Simulation summary

DFT-LDA run on ordered ScTa₀.₅Nb₀.₅O₄ in P2, +2.4% uniaxial deformation along [100], cell otherwise fixed finished: calculated smallest valence-to-conduction band gap at the same k-point = 3.560 eV
GGA-PBE run on SnGeSiN₄ in Pm, biaxially strained by -2% in the (001) plane finished: unit-cell edge length a = 8.041 Å, lattice parameter b = 3.083 Å, lattice constant c = 8.322 Å, density = 5.030 g cm⁻³, average nearest-neighbor distance = 1.818 Å, minimum first-shell coordination distance d_min of Sn = 1.988 Å
GGA-PBE run on SnGeSi2O8 in Pm, +1% biaxial strain in the (010) plane finished: strain energy per atom = 2.049 meV per atom, mean in-plane stress σ∥ (positive = tensile) = 3.616 GPa
DFT-LDA run on FeGaO₂Cl₂, nanosheet finished: magnetic moment per atom = 0.00 μB per atom
mBJ run on ordered Mg₀.₂Zn₀.₈S₀.₈Se₀.₂ in R3m finished: electron effective mass = 0.27 m_e
GGA-PBE run on ordered Y₃Sc₀.₅Ga₀.₅N₄ in C2/m, +1% uniaxial deformation along [001], cell otherwise fixed finished: average nearest-neighbor distance = 2.362 Å, minimum first-shell coordination distance d_min of Y = 2.374 Å, longest Y–X distance (X = first-shell neighbor) = 2.485 Å
GGA-PBEsol run on CdB₄Ge in Pmmm finished: calculated bandgap = 0.00 eV
WC run on Ti₂Te₂P, nanosheet finished: work function Φ = 5.00 eV
GGA-PBEsol run on beta-Li₃VO₄, under biaxial strain of +1.5% in the (001) plane, other dimensions fixed finished: static relative permittivity = 7.1; vs experiment: unstrained Li3VO4 (Pmn21): static permittivity 6.65 (powder, microwave dielectric measurement)
PBE0@PBE run on RbLuF₄ in R-3m finished: calculated bandgap = 10.09 eV
HSE06@PBE run on Cs2Ba2Cl3Br3 in Pmm2, on the lattice of Cs2Pb2Cl3Br3 finished: calculated smallest valence-to-conduction band gap at the same k-point = 5.415 eV
GGA-PBEsol run on Nb₃CO₂ in P-3m1 finished: formation energy from the elements = -1.29 eV per atom